Computed values

ordered Mn$_{2}$FeAl$_{0.5}$Ga$_{0.5}$ (Pmmm, no. 47), 2 + 2 superlattice | PBEsol | total magnetic moment per atom: 1.37 μB/atom
MnMgSe$_{2}$ (P4/mmm, no. 123), 1 + 1 superlattice | PBEsol (remark: not the ground state) | total magnetic moment per atom: 1.17 μB/atom
CuCo$_{4}$Fe$_{3}$ (P4/mmm, no. 123) | LDA | total magnetic moment per atom: 1.74 μB/atom
Cu$_{2}$PdPtCo$_{2}$ (P$\bar{4}$m2, no. 115) | r2SCAN | total magnetic moment per atom: 0.78 μB/atom
Co$_{4}$Rh (C2/m, no. 12) | r2SCAN | total magnetic moment per atom: 1.65 μB/atom
ordered MnRhCoAl$_{0.5}$Ga$_{0.5}$ (P$\bar{4}$m2, no. 115), 2 + 2 superlattice | r2SCAN | total magnetic moment per atom: 1.12 μB/atom
SmLiSe2 (R-3m, no. 166) | r2SCAN | total magnetic moment per atom: 1.25 μB/atom
Mn$_{4}$ZrLa (F$\bar{4}$3m, no. 216), 1 + 1 superlattice | SOGGA | total magnetic moment per atom: 1.11 μB/atom
PtIrFeCr (Pmm2, no. 25), 2 + 2 superlattice | PBEsol (remark: not the ground state; doubtful) | total magnetic moment per atom: 0.32 μB/atom
Ni$_{2}$CoMn (P4/mmm, no. 123) | SCAN+rVV10 (remark: doubtful: it relaxed to a cell whose proportions differ from the given one's by over 8%) | total magnetic moment per atom: 1.71 μB/atom
V2FeRu (P4/mmm), 1 + 1 superlattice | PBEsol+SOC | total magnetic moment per atom: 0.35 μB/atom
MnRb$_{2}$Br$_{2}$Cl$_{2}$ (I4/mmm, no. 139), 1 + 1 superlattice | PBEsol+SOC (remark: not the ground state) | total magnetic moment per atom: 0.71 μB/atom
B2 MnNi (Pm$\bar{3}$m, no. 221) | HSE06 | total magnetic moment per atom: 2.50 μB/atom
Co$_{4}$Ir (I4/m, no. 87) | MS-B86bl | total magnetic moment per atom: 1.58 μB/atom
Ir3PtCo2 (P3m1) | PBEsol | total magnetic moment per atom: 0.64 μB/atom
Mn2Mo2Fe (P4/m), 1 + 1 superlattice | PBEsol | total magnetic moment per atom: 0.75 μB/atom
Ni$_{4}$Fe (I4/m, no. 87) | LDA | total magnetic moment per atom: 1.02 μB/atom [measured: Ni0.8Fe0.2 (alloy, Fm-3m): saturation moment per atom = 1 μB]
Ir$_{7}$CoFe$_{4}$ (Cmmm, no. 65) | r2SCAN (remark: not the ground state) | total magnetic moment per atom: 1.20 μB/atom
GdCsSe$_{2}$ (R$\bar{3}$m, no. 166) | TASK | total magnetic moment per atom: 1.75 μB/atom
Ni$_{5}$Mn (Amm2, no. 38) | PBEsol | total magnetic moment per atom: 0.92 μB/atom
UAsS (P4/nmm, no. 129) | HSE12s | total magnetic moment per atom: 0.88 μB/atom [measured: saturation moment per atom = 0.39 μB (4.2 K, spontaneous moment from easy-axis magnetisation)]
Pt2NdGe2 (I4/mmm, no. 139) | mBEEF | total magnetic moment per atom: 0.70 μB/atom
Fe$_{2}$B (diiron boride) (I4/mcm, no. 140) | v2-sregTM | total magnetic moment per atom: 1.29 μB/atom [measured: saturation moment per atom = 1.27 μB (extrapolated to 0 K)]
IrCo$_{3}$TaNb (R3m, no. 160) | HSE06 | total magnetic moment per atom: 1.08 μB/atom
Pt$_{2}$NiCo (Pmmm, no. 47), 2 + 2 superlattice | r2SCAN | total magnetic moment per atom: 0.93 μB/atom
AlCo$_{4}$Mn$_{2}$Ge (P4/mmm, no. 123), 1 + 1 superlattice | PBEsol+SOC | total magnetic moment per atom: 1.12 μB/atom
Fe3CoAl2In2 (P4mm), 2 + 2 superlattice | WC | total magnetic moment per atom: 0.48 μB/atom
ZnAuPtNi (P4/mmm, no. 123), 2 + 2 superlattice | PBEsol | total magnetic moment per atom: 0.10 μB/atom
Al$_{4}$Pt$_{3}$Ni$_{3}$Co$_{2}$ (Pc, no. 7), 2 + 2 superlattice | PBEsol | total magnetic moment per atom: 0.21 μB/atom
Cu$_{2}$AuNiPt$_{2}$Fe$_{2}$ (P$\bar{4}$m2, no. 115), 1 + 1 superlattice | r²SCAN+rVV10 | total magnetic moment per atom: 0.99 μB/atom
LuScMn2Ru2Si2Ge2 (P2), 2 + 2 superlattice | HSE06 | total magnetic moment per atom: 0.61 μB/atom
Bi$_{4}$CuFe$_{3}$Te$_{4}$ (Pm, no. 6) | PBEsol (remark: not the ground state) | total magnetic moment per atom: 0.63 μB/atom